Calculated properties

formula, space group, case, lab value, theory, remark, result
Ca₂Si₃O₈, No. 12, +0.5% equibiaxial strain in (001), -, PET-OMat-S (machine-learned potential), -, atomic volume 10.8 A^3/atom
Na₂ScSbS₄, No. 10, -, -, PBEsol, -, total (electronic + ionic) dielectric constant 25.8
KGaTe₂, No. 66, -, -, PBEsol, -, me* 0.76 mₑ
TaW₂Al₅, No. 123, -, -, TPSS, -, R at 589 nm 56.37 %; refractive index n (λ = 589 nm) 4.046; optical constant k at λ = 589 nm 3.410; refractive index n (λ = 193 nm) 2.068; optical constant k at λ = 193 nm 2.784
Hf₅Al, No. 189, -, -, HSE12s, -, calculated band gap Eg 0.00 eV
ZrW₂, No. 194, at the lattice parameters of TiW₂, -, SevenNet-0 (machine-learned potential), -, G_Hill 46.11 GPa; modulus of elasticity (Hill average) 131.2 GPa; elastic tensor component C11 349.5 GPa; elastic tensor component C12 253.1 GPa; elastic tensor component C13 246.7 GPa; elastic tensor component C33 355.4 GPa
spinel Mg₂GeO₄, -, under 5 GPa, -, PBEsol, doubtful, hole conductivity effective mass (directional harmonic mean) 0.900 mₑ
KHf₂PbO₆, No. 15, -, -, MACE-MPA-0 (machine-learned potential), -, B0 44 GPa
Ga3AlBP5, R3m, -, -, LDA, -, hole conductivity effective mass (directional harmonic mean) 0.246 mₑ
Zn₃V₂O₈, No. 166, +2% equibiaxial strain in (0001), "unstrained Zn3V2O8 (Cmce): band gap = 2.96 eV (powder, UV-vis absorption edge with integrating sphere)", LDA, -, calculated band gap Eg 2.82 eV
Y₂Pt₃PdGa₂, No. 156, -, -, PBEsol, -, D(E) averaged from about 0.2 eV below to about 0.2 eV above EF 0.500 states/eV per atom; G_Hill 46.76 GPa; modulus of elasticity (Hill average) 126.1 GPa; elastic tensor component C11 209.9 GPa; elastic tensor component C12 133.5 GPa; elastic tensor component C13 93.05 GPa
ScPt6Ag, P4/mmm, +1.6% biaxial strain in the (001) plane, -, r2SCAN+SOC, -, atomic volume 15.9 A^3/atom
BaCu₂SnGe, No. 107, -, -, HSE06, -, D(E) averaged from about 0.2 eV below to about 0.2 eV above EF 0.325 states/eV per atom
ZrTa3C2, C2/m, -, -, PBEsol, -, D(E) averaged from about 0.4 eV below to about 0.4 eV above EF 0.528 states/eV per atom
Pb3ZnS4, Pmn21, -, -, r²SCAN, -, ΔHf -0.64 eV/atom
Hf₂Mn₃Ir, No. 166, 120° spin structure, -, PBEsol, -, atomic volume 14.4 A^3/atom